[DFT (PBEsol)] ZrZn2O4 (Fd-3m): Poisson's ratio (Hill) = 0.381, aggregate compressional wave velocity V_P = 6.240 km/s, S-wave velocity of the polycrystalline material = 2.738 km/s, elastic Debye temperature θ_D = 405.7 K
[r2SCAN meta-GGA] Pd3Ni2CoFe6 (C2/m): Poisson's ratio (Hill) = 0.336, aggregate compressional wave velocity V_P = 5.404 km/s, S-wave velocity of the polycrystalline material = 2.686 km/s, elastic Debye temperature θ_D = 385.8 K
[DFT (PBEsol)] zinc-blende GaSb (F-43m), at 4 GPa: Poisson's ratio (Hill) = 0.297, aggregate compressional wave velocity V_P = 4.401 km/s, S-wave velocity of the polycrystalline material = 2.364 km/s, elastic Debye temperature θ_D = 262.8 K [lab value: GaSb (F-43m) at ambient pressure: Poisson's ratio 0.248 (isotropic average of measured elastic constants), longitudinal speed of sound 4.3 km/s, transverse speed of sound 2.52 km/s, Debye temperature 269 K]
[DFT (PBEsol)] Al2NiRh (Cm): Poisson's ratio (Hill) = 0.291, aggregate compressional wave velocity V_P = 6.512 km/s, S-wave velocity of the polycrystalline material = 3.536 km/s, elastic Debye temperature θ_D = 502.1 K
[DFT (PBEsol)] zinc-blende AlN: Poisson's ratio (Hill) = 0.253, aggregate compressional wave velocity V_P = 10.56 km/s, S-wave velocity of the polycrystalline material = 6.072 km/s, elastic Debye temperature θ_D = 917.2 K [lab value: AlN (P63mc): longitudinal speed of sound 11 km/s, Debye temperature 1000 K (calorimetric, Debye fit to Cp over wide temperature range); AlN (hexagonal, P63mc): Poisson's ratio 0.25 (ceramic); AlN (wurtzite, P63mc): transverse speed of sound 6333 m/s, or 6.333 km/s]
[DFT (PBEsol)] BaRhIrGa2 (I-4m2): Poisson's ratio (Hill) = 0.266, aggregate compressional wave velocity V_P = 3.715 km/s, S-wave velocity of the polycrystalline material = 2.098 km/s, elastic Debye temperature θ_D = 256.8 K
[DFT-LDA] B3 MgO: Poisson's ratio (Hill) = 0.339, aggregate compressional wave velocity V_P = 8.217 km/s, S-wave velocity of the polycrystalline material = 4.052 km/s, elastic Debye temperature θ_D = 598.7 K [lab value: MgO (Fm-3m): Poisson's ratio 0.173 (treated as isotropic solid), Debye temperature 945 K (300 K, from elastic constants); MgO (rock salt, Fm-3m): longitudinal speed of sound 9.7 km/s (polycrystal), transverse speed of sound 6.05 km/s (polycrystal)]
[r2SCAN meta-GGA] Pd4Fe5Cr (Cmmm) (remark: doubtful): Poisson's ratio (Hill) = 0.339, aggregate compressional wave velocity V_P = 4.829 km/s, S-wave velocity of the polycrystalline material = 2.385 km/s, elastic Debye temperature θ_D = 335.1 K
[DFT (PBEsol)] GaAlCr6N2 (Fm-3m): Poisson's ratio (Hill) = 0.290, aggregate compressional wave velocity V_P = 7.986 km/s, S-wave velocity of the polycrystalline material = 4.343 km/s, elastic Debye temperature θ_D = 652.8 K
[DFT (PBEsol)] CuNiSr2 (R3m): Poisson's ratio (Hill) = 0.310, aggregate compressional wave velocity V_P = 3.126 km/s, S-wave velocity of the polycrystalline material = 1.639 km/s, elastic Debye temperature θ_D = 178.2 K
[DFT-LDA] InIrHfMg (F-43m): Poisson's ratio (Hill) = 0.348
[DFT (PBEsol)] La2AuSi (Pmmm): Poisson's ratio (Hill) = 0.362, aggregate compressional wave velocity V_P = 3.429 km/s, S-wave velocity of the polycrystalline material = 1.592 km/s, elastic Debye temperature θ_D = 183.0 K
[DFT (PBEsol)] TiIn2F6 (C2/m) (remark: doubtful): Poisson's ratio (Hill) = 0.306
[PET-OMAD-S (machine-learned potential)] galena (PbS) (Fm-3m): Poisson's ratio (Hill) = 0.295, aggregate compressional wave velocity V_P = 3.354 km/s, S-wave velocity of the polycrystalline material = 1.808 km/s, elastic Debye temperature θ_D = 203.5 K [lab value: Poisson's ratio 0.276 (isotropic average of measured elastic constants), longitudinal speed of sound 3.649 km/s (295 K, Voigt-Reuss-Hill average of measured elastic constants), transverse speed of sound 2.049 km/s (295 K, Voigt-Reuss-Hill average of measured elastic constants), Debye temperature 227 K (200 K, calorimetric)]
[vdW-DF] HgK2Se (Fm-3m): Poisson's ratio (Hill) = 0.311, aggregate compressional wave velocity V_P = 2.991 km/s, S-wave velocity of the polycrystalline material = 1.565 km/s, elastic Debye temperature θ_D = 163.3 K
[DFT (PBEsol)] RhHfLiSi (F-43m): Poisson's ratio (Hill) = 0.288, aggregate compressional wave velocity V_P = 5.403 km/s, S-wave velocity of the polycrystalline material = 2.949 km/s, elastic Debye temperature θ_D = 405.3 K